According to DFT-PBE, Cu3TeS3Cl (R3m) (under +0.8% of biaxial strain in the (0001) plane) has a lattice parameter a of 7.497 angstrom and a lattice constant c of 10.26 angstrom. In the lab, unstrained Cu3TeS3Cl (R3m) shows a = 7.35, c = 10.387 Å (diffraction). According to vdW-DF-C09, Zr substituting for La in LaAu (Cmcm) (1 in 12) (remark: doubtful: it includes the strain energy of another functional's geometry) has an energy of substitution of 1.07 eV. According to TPSS, YAlO3 (Imma) has a calculated widest band gap in the vicinity of the Fermi level of 4.479 eV and a calculated electronic gap between occupied and empty levels of 4.479 eV. According to MACE-MPA-0 (machine-learned potential), NaLiTaNbO6 (R3) has a ΔE_f of -2.71 eV/atom. At the DFT-PBE level, the point defect C(N) (site 5 of 6) in trigonal ordered Ga0.5Al0.5N (P3m1) (16.7% C doping) shows a lattice parameter a of 3.177 angstrom, a lattice constant c of 15.81 angstrom, a mean dopant–neighbour distance over the 4 closest atoms of 2.020 angstrom and a change in average atomic volume of 2.852 %. According to DFT-PBE, rhombohedral scandium orthoaluminate (ScAlO3) (R-3) has a ΔE_f of -3.23 eV/atom. According to DFT-PBE, hexagonal PbCdNi2 (P-6m2) has an average DOS within approximately ±0.4 eV of the Fermi level of 0.570 states/eV per atom. According to HSEsol, the neutral point defect H(i) in cubic rubidium hexachloroplumbate(IV) (Rb2PbCl6) (Fm-3m) (36-site supercell) has a net spin magnetisation per cell of 1 Bohr magnetons and a largest on-site spin moment of 0.233 Bohr magnetons.